Calculated properties

1. Lu<sub>5</sub>Se<sub>2</sub>S<sub>5</sub> (No. 12): r2SCAN meta-GGA enthalpy of formation -2.20 eV per atom
2. Ti<sub>2</sub>NbCo<sub>3</sub> (No. 74): r2SCAN meta-GGA net magnetization 0.63 Bohr magnetons per atom
3. LiPt<sub>7</sub> (No. 225): DFT (PBEsol) ρ<sub>calc</sub> 19.57 g/cc, decomposition energy ΔE<sub>d</sub> (compound minus competing phases) -35 meV/atom, DOS at the Fermi level 1.11 per eV per atom
4. Sr<sub>5</sub>Ge<sub>3</sub> (No. 140): r2SCAN+rVV10 volume per atom 32.4 Å^3/atom [experimental value: volume = 32.61 Å³/atom (298 K, diffraction)]